Heusler ScCu2In
functional: r2SCAN meta-GGA
rigidity modulus: 52 GPa
modulus of elasticity in tension: 135 GPa

D024 ZrPt3 (space group P6_3/mmc, no. 194)
functional: r2SCAN meta-GGA
net magnetization: 0.00 μB per atom

Mg2RuSn (space group F-43m, no. 216)
functional: r2SCAN meta-GGA
mass per unit volume: 6.41 g/cm3
E_hull (compound itself excluded from the hull): 160 meV/atom
cohesive energy per atom: 3.29 eV atom⁻¹
density of states at the Fermi energy: 0.60 per eV per atom

ZnMnSi2O6 (space group C2/c, no. 15)
functional: r2SCAN meta-GGA
mass per unit volume: 4.09 g/cm3
E_hull (compound itself excluded from the hull): 20 meV/atom
cohesive energy per atom: 5.63 eV atom⁻¹

ordered Hf0.5Zr0.5N (space group R-3m, no. 166)
functional: Eliashberg theory (on r2SCAN's linear response, with PBEsol's spin-orbit correction)
ξ_clean (r²SCAN, incl. spin-orbit coupling correction, if any): 52 nm
electron–phonon coupling constant times mean square phonon energy (r2SCAN, including any spin–orbit correction): 1164 meV²
logarithmic average phonon frequency ω_log: 25.8 meV

NpCuPO (space group P4/nmm, no. 129)
functional: r2SCAN meta-GGA
mean atomic volume: 14.8 A^3/atom
measured: volume 14.57 Å³/atom (100 K, diffraction)

YAlC(1 1 1) surface (space group Cmcm, no. 63)
functional: r2SCAN meta-GGA
surface formation energy: 0.93 J/m^2

Al3BN4 (space group Cm, no. 8)
functional: r2SCAN+rVV10
net magnetization: 0.00 μB per atom

Cu4TiS4 (space group I-42m, no. 121)
functional: ensemble Monte Carlo (on r2SCAN's valleys corrected by HSE06)
remark: with imaginary phonons left out
relative decrease in electron velocity between the peak-velocity field and twice that field: 11 %
peak drift velocity v_p of electrons: 0.48 10⁷ cm/s
field required for 90% of maximum electron velocity: 81 kV/cm
longitudinal electron mobility (∥ E, Monte Carlo): 110 cm²/Vs
ensemble-averaged electron energy at a field strength of 100 kV/cm: 0.078 eV
transient electron drift velocity averaged over the initial 50 nm at 100 kV/cm: 0.457 10⁷ cm/s

half-Heusler ErNiBi
functional: r2SCAN+rVV10
mass per unit volume: 11.24 g/cm3
E_hull (compound itself excluded from the hull): -69 meV/atom

Ca2Cu6P5 (space group I4/mmm), (105) surface
functional: r2SCAN meta-GGA
surface formation energy: 0.76 J/m^2

PbSnTe2 (space group R-3m, no. 166)
functional: r2SCAN meta-GGA
E_f: -0.38 eV atom⁻¹

ScPd6In8 (space group R-3, no. 148)
functional: r2SCAN meta-GGA
ρ(300 K): 16.5 uOhm cm

Ag2BeSiTe4 (space group I-42m, no. 121)
functional: r2SCAN with the gap of HSE06, with independent particles
film k at 365 nm: 0.80
film refractive index at 365 nm: 3.53

NaMo6Se8 (space group R-3, no. 148)
functional: r2SCAN meta-GGA
mass per unit volume: 6.36 g/cm3
E_hull (compound itself excluded from the hull): 20 meV/atom
cohesive energy per atom: 4.38 eV atom⁻¹
density of states at the Fermi energy: 0.58 per eV per atom

magnesium cyanamide (space group R-3m, no. 166)
functional: AMSET without the carriers' screening of phonons (r2SCAN's bands fitted to HSE06's, with spin-orbit coupling)
ratio of POP to total scattering rate for holes in the pristine crystal at T = 600 K: 97 %
best-to-worst-axis S²σ ratio at 600 K from AMSET, at the hole concentration that maximises the best-axis S²σ: 1.2
doping-optimised p-type AMSET power factor along the most favourable axis at 600 K: 5.1 μW/(cm K²)
p-type conductivity at p = 10¹⁹ cm⁻³ and 600 K (AMSET): 3 S/cm
AMSET carrier mobility at a p-type doping level of 10¹⁹ cm⁻³ and T = 600 K: 2 cm²/Vs